crystal	space group	system	functional	remark	result	measured
rhombohedral HgIn	R-3m, rhombohedral	biaxial ε_∥ = -1.2%, (0001) plane	r2SCAN	-	electronic density of states near the Fermi level (within about 0.2 eV) 0.396 states/eV per atom; mean magnitude of the group velocity on the Fermi surface 13.14 10⁵ m/s	-
cubic AgTe₃	Im-3m, cubic	-	LDA	-	mean atomic volume 27 Å³ per atom	AgTe3 (R3m): volume = 28.44 Å³/atom (diffraction)
cubic tungsten(VI) oxide	-	+1.6% axial strain along [001] at fixed cross-section	PBE0@PBE	-	calculated E_g (direct) 3.757 eV	unstrained WO3 (P21/c): smallest direct gap = 3.5 eV (direct optical gap, photoelectrochemical)
half-Heusler NiTiSb	-	-	PBEsol	-	theoretical density 7.491 g/cm³; average nearest-neighbor distance 2.543 angstrom; lattice parameter a 5.872 angstrom; avg. NN distance at the Ti site (4 neighbors) 2.543 angstrom	a = 5.872 Å (diffraction)
hexagonal NbMo₃S₈	P-6m2, hexagonal	under uniaxial strain of +0.75% in the [0001] direction	LDA	-	calculated band gap 0.0 eV	-
beta-quartz silicon dioxide	-	under uniaxial strain of -0.5% in the [11-20] direction	PBEsol	-	strain energy 0.154 meV atom⁻¹; stress along the uniaxial loading direction (positive for tension) -0.612 GPa	-
orthorhombic HfZrNbN₃	Imm2, orthorhombic	-	PBEsol	-	electronic density of states near the Fermi level (within about 0.2 eV) 0.324 states/eV per atom	-
monoclinic As₄P₃Cl₃	Pc, monoclinic	biaxial ε_∥ = +1.5%, (001) plane	PBE+D3	-	hole effective mass (harmonic mean over directions) 1.402 m₀	-
Ti2CoPtSi2	P21/m	+2.4% uniaxial strain along [100]	PBEsol	-	electronic density of states near the Fermi level (within about 0.4 eV) 0.650 states/eV per atom; strain energy 5.229 meV atom⁻¹; stress along the uniaxial loading direction (positive for tension) 5.336 GPa	-
tetragonal Hf₂Ag	I4/mmm, tetragonal	-	PBEsol	-	heat of formation -0.1 eV atom⁻¹	-
tetragonal Ba₂TiFeO₆	P4/mmm, tetragonal	-	PET-OMat-S (machine-learned potential)	-	Voigt–Reuss–Hill shear modulus 86.69 GPa; Hill Young's modulus E_H 212.4 GPa; elastic stiffness coefficient c11 234.9 GPa; elastic stiffness coefficient c12 83.79 GPa; elastic stiffness coefficient c13 82.71 GPa; elastic stiffness coefficient c33 196.1 GPa	-
monoclinic Al₆N₅P	Cm, monoclinic	-	PBEsol	-	theoretical density 3.082 g/cm³; average nearest-neighbor distance 1.933 angstrom; lattice parameter a 11.83 angstrom; b-axis lattice constant 3.237 angstrom; c 7.676 angstrom; β (conventional cell) 105.4 deg	-
trigonal RuMoN₂	P-3m1, trigonal	-	PBEsol	without LO-TO splitting	highest-frequency Γ mode without LO–TO splitting 546 cm^-1	-
trigonal MgCd₂SnO₄	P3m1, trigonal	-	MACE-MPA-0 (machine-learned potential)	-	elastic stiffness coefficient c11 95.79 GPa; elastic stiffness coefficient c12 62.90 GPa; elastic stiffness coefficient c13 75.75 GPa; elastic stiffness coefficient c33 163.0 GPa; elastic stiffness coefficient c44 -20.29 GPa	-
hexagonal Cs₂Zn₂Cl₃Br₃	P-6m2, hexagonal	biaxial ε_∥ = +2.4%, (10-10) plane	PBE	-	mean atomic volume 33 Å³ per atom	-
trigonal Cd₂SSe	P3m1, trigonal	-	LDA	-	calculated band gap 0.6 eV	-
zinc-blende gallium antimonide	F-43m, cubic	-	LDA	-	Voigt–Reuss–Hill shear modulus 34.54 GPa; Hill Young's modulus E_H 85.89 GPa; elastic stiffness coefficient c11 88.48 GPa; elastic stiffness coefficient c12 39.44 GPa; elastic stiffness coefficient c44 43.45 GPa; VRH Poisson's ratio 0.243	shear modulus = 34.2 GPa (isotropic average of measured elastic constants), Young's modulus = 76 GPa (sphalerite), C11 = 88.39 GPa (single crystal, 298 K), C12 = 40.23 GPa (single crystal, 300 K), C44 = 43.3 GPa (cubic, 298 K), Poisson's ratio = 0.31 (zincblende)
GeO2	Pccn	+1.5% biaxial strain in the (001) plane	r2SCAN	-	electron effective mass m* 0.39 m₀	-
wurtzite cadmium telluride	-	-	PET-OMAD-S (machine-learned potential)	-	mean atomic volume 34 Å³ per atom	CdTe (F-43m): volume = 34.01 Å³/atom (diffraction)
orthorhombic InBAsP	Pmm2, orthorhombic	-	PET-OMat-S (machine-learned potential)	-	Voigt–Reuss–Hill shear modulus 25.27 GPa; Hill Young's modulus E_H 68.67 GPa	-
cubic CdMgGa₄O₈	F-43m, cubic	-	PBEsol	-	heat of formation -2.0 eV atom⁻¹	-
hexagonal Ge₃Si₃N₈	P-6, hexagonal	-	PBEsol	doubtful	hole effective mass (harmonic mean over directions) 1.686 m₀	-
tetragonal W₅Mo₂	I4/mmm, tetragonal	biaxial ε_∥ = -1.2%, (001) plane	EAM (force field)	-	strain energy 7.818 meV atom⁻¹; mean biaxial stress (tension positive) -6.601 GPa	-
orthorhombic BiSbSe₄	Cmcm, orthorhombic	-	r2SCAN	-	heat of formation -0.1 eV atom⁻¹	-
Hg4SSe3	P3m1	+2.4% biaxial strain in the (0001) plane	AM05	-	mean atomic volume 28 Å³ per atom	-
trigonal ZrSn₃Se₈	P-3m1, trigonal	under uniaxial strain of +3% in the [1-100] direction	PBE+D3(BJ)	-	lattice parameter a 7.803 angstrom; c 5.902 angstrom; theoretical density 5.866 g/cm³; average nearest-neighbor distance 2.714 angstrom; shortest Se–X distance (X in the first shell) 2.707 angstrom; first-shell Se bond distance (max.) 2.775 angstrom	-
beta-germanium(IV) nitride	P6₃/m, hexagonal	-	PBEsol	-	calculated E_g (direct) 2.134 eV	-
HfZrS₄	-	2D sheet	PBEsol	-	valence band maximum below the vacuum level 6.3 eV	-
trigonal Mo₄SSe₇	P3m1, trigonal	biaxial ε_∥ = +1.6%, (0001) plane	PBE+D3(BJ)	-	mean atomic volume 20 Å³ per atom	-
rhombohedral potassium hexafluoroarsenate (KAsF₆)	R-3, rhombohedral	-	PBE	doubtful	lattice parameter a 5.683 angstrom; c 15.53 angstrom	-
AlBN2	R3m	-	LDA	-	mean atomic volume 8 Å³ per atom	-
trigonal Ge₃Si₂C₃	P3m1, trigonal	-	PBE	doubtful: it includes the strain energy of another functional's geometry	heat of formation 0.3 eV atom⁻¹	-